Computed values

r²SCANh gives TiRaO3 in Pm-3m a volume of 13.2 Å^3/atom. r²SCAN+rVV10 with independent particles and HSE06's gap, at long wavelengths predicts that PtCs2P2 in Cmcm (gap: HSE06, wavelength: 589, thickness: 500) has an index of refraction n(λ → ∞) at the independent-particle level of 2.68 and an independent-particle birefringence Δn in the long-wavelength limit of 0.481. DFT-r2SCAN gives Bi2Ca4O7 in P2 a volume of 16.2 Å^3/atom. r²SCAN+rVV10 gives AuRb3S2 in R-3c a magnetic moment per atom of 0.00 μ_B/atom. r²SCAN+rVV10 predicts that SnTlF3 in P1 has a volume of 18.8 Å^3/atom. DFT-PBE predicts that PdK3H5 in P4/mbm has a heat of formation of -0.27 eV per atom. DFT-r2SCAN gives ThCrS3 in Pnma a mass per unit volume of 6.07 g/cc, a ΔE vs. competing phases of -8 meV per atom and a cohesive energy E_c of 5.41 eV per atom. r²SCAN+rVV10 gives Ra3As2S8 in C2/c a theoretical E_g^dir of 1.72 eV. r²SCAN+U predicts that Cr2ScRb4F12 in Cm has a magnetic moment per atom of 0.00 μ_B/atom. DFT-PBE predicts that Mo3UC4 in Pm-3n has a magnetic moment per atom of 0.00 μ_B/atom. r²SCAN+U gives Cr2PbO4 in P2/c a mass per unit volume of 6.91 g/cc. DD-r²SCANH with spin-orbit coupling predicts that TlSbO2 in C2/c has a theoretical band-gap energy of 2.28 eV. Experimentally, BaSO4 (Pnma) has a cohesive energy of 2929 kJ/mol, or 5.06 eV per atom (298.15 K, enthalpy of atomisation at 298 K). Experimentally, BaSO4 (barite, Pnma) has a density of 4.5 g/cm³ (pure). DFT-PBE gives BaSO4 in F-43m a mass per unit volume of 3.84 g/cc, a ΔE vs. competing phases of 136 meV per atom and a cohesive energy E_c of 5.00 eV per atom. DFT-r2SCAN gives Pt6Fe6Sc in C2/m a heat of formation of -0.40 eV per atom. DFT-r2SCAN predicts that Rh6Co3Nb in C2/m has a heat of formation of -0.14 eV per atom. DFT-r2SCAN gives FeKTe2 in C2/c a maximum atomic magnetic moment μ_max of 3.33 μB, a magnetization of 0.00 T and an energy advantage of parallel spin alignment over the best alternative arrangement of -343 meV per magnetic atom. r²SCAN+rVV10 predicts that MnKO2 in C2/m has a heat of formation of -2.02 eV per atom. r²SCAN+rVV10 gives Cd2AgTlSe4 in Cm a volume of 28.5 Å^3/atom. DFT-r2SCAN gives GdTe2 in Immm a volume of 31.6 Å^3/atom. DFT-r2SCAN predicts that Pd2NiH in P-3m1 has a magnetic moment per atom of 0.00 μ_B/atom. DFT-r2SCAN gives LiV3O12Te2 in P-1 a magnetic moment per atom of 0.00 μ_B/atom. When Sr2B2O5 (P21/c) is measured, the volume is 13.58 Å³/atom (diffraction). DFT-r2SCAN gives Sr2B2O5 in P-1 a volume of 14.0 Å^3/atom. r²SCAN+U predicts that WFeF6 in P-1 has a maximum atomic magnetic moment μ_max of 3.45 μB, a magnetization of 0.21 T and an energy advantage of parallel spin alignment over the best alternative arrangement of -25 meV per magnetic atom. r²SCAN+U gives Mo2NiO6 in C2/m a mass per unit volume of 5.32 g/cc and a ΔE vs. competing phases of 136 meV per atom.